Calculated properties

Task: estimate the RPBE result for the (100) orthorhombic Ag3Sn surface (film 12.2 angstroms in thickness).
Answer: work function 4.26 eV

Task: estimate the r2SCAN result for a sheet of Ni2SbPS6 (P31m, #157) (1L nanosheet) (remark: doubtful).
Answer: work function 5.70 eV

Task: estimate the PBEsol result for the (100) HfVO4 surface (P-421m, #113) (film 7.0 angstroms in thickness).
Answer: work function 4.76 eV

Q: What does r2SCAN give for the (010) Ni3Al2Sb2 surface (Cm, #8) (film 9.8 angstroms in thickness)?
A: The work function is 4.72 eV.

Task: estimate the PBEsol result for the (110) CoPd surface (Pmmm, #47) (film 6.4 angstroms in thickness).
Answer: work function 5.17 eV

Q: What does PBE give for the (100) AgAl surface (P2/m, #10) (film 3.7 angstroms in thickness)?
A: The work function is 3.96 eV.

Q: What does r2SCAN give for the (010) Ta2MoCN2 surface (Amm2, #38) (film 18.2 angstroms in thickness)?
A: The work function is 4.50 eV.

Q: What does r2SCAN+D3(BJ)+SOC give for the (11-20) dibarium nitride surface (R-3m, #166) (film 6.0 angstroms in thickness)?
A: The work function is 2.09 eV.

Q: What does LDA give for the (001) orthorhombic nickel germanide surface (film 5.7 angstroms in thickness)?
A: The work function is 4.45 eV.

Task: estimate the PBEsol result for the (100) YMnAl surface (P4/nmm, #129) (film 8.4 angstroms in thickness).
Answer: work function 3.66 eV

Q: What does PBEsol give for the (100) surface of LaCu2Si2 (I4/mmm) (6.2 Å film)?
A: The work function is 3.92 eV.

Task: estimate the PBE result for the (100) Nb2GeSe surface (Imm2, #44) (film 3.4 angstroms in thickness).
Answer: work function 4.78 eV

Task: estimate the PBE result for a sheet of monoclinic molybdenum ditelluride (1L nanosheet).
Answer: work function 4.50 eV
Experimentally, MoTe2 (1T' (monoclinic), P21/m) has a work function of 4.5 eV (film, UPS).

Q: What does PBEsol give for a (111) film of scandium (t ≈ 8 Å, outermost Sc atoms replaced with Ti) (remark: doubtful)?
A: The work function is 4.03 eV.

Q: What does PBE give for the (111) HfRh3 surface (Pm-3m, #221) (film 9.1 angstroms in thickness)?
A: The work function is 4.59 eV.

Q: What does PBEsol give for the (010) TiTaSi2 surface (P-6m2, #187) (film 7.3 angstroms in thickness)?
A: The work function is 3.60 eV.